{"compound": "Al3FeMn4", "space_group": "I4/mmm", "method": "r²SCAN", "mean atomic volume [Å3/atom]": 13.1}
{"compound": "CrCs2Se2", "space_group": "Immm", "method": "r²SCAN", "mean atomic volume [Å3/atom]": 34.0}
{"compound": "Ba2HgSn", "space_group": "Fm-3m", "method": "r2SCAN+rVV10", "mean atomic volume [Å3/atom]": 36.7}
{"compound": "Ta5Ni2Ge3", "space_group": "C2/m", "method": "r²SCAN", "mean atomic volume [Å3/atom]": 15.5}
{"compound": "CsHgCl3", "space_group": "I4/mcm", "method": "r2SCAN+rVV10", "mean atomic volume [Å3/atom]": 30.1, "experimental value": "CsHgCl3 (P21/c): volume 31.11 Å³/atom (diffraction)"}
{"compound": "CKN", "space_group": "P63mc", "method": "r²SCAN", "mean atomic volume [Å3/atom]": 30.9}
{"compound": "CuN2P", "space_group": "P41", "system": "spin-restricted", "method": "PBE", "mean atomic volume [Å3/atom]": 11.2}
{"compound": "Na2Ni3RuO8", "space_group": "P-1", "method": "r2SCAN+U", "mean atomic volume [Å3/atom]": 11.6}
{"compound": "F2I2Sn", "space_group": "R3", "method": "r2SCAN+rVV10", "mean atomic volume [Å3/atom]": 29.4}
{"compound": "B4FeV4Zn", "space_group": "P4/m", "method": "r²SCAN", "mean atomic volume [Å3/atom]": 9.6}
{"compound": "antifluorite Rb2S", "method": "PBE", "mean atomic volume [Å3/atom]": 40.0, "experimental value": "volume 37.31 Å³/atom (diffraction)"}
{"compound": "Al3Te5Tl", "space_group": "Cmcm", "method": "r2SCAN+rVV10", "mean atomic volume [Å3/atom]": 32.5}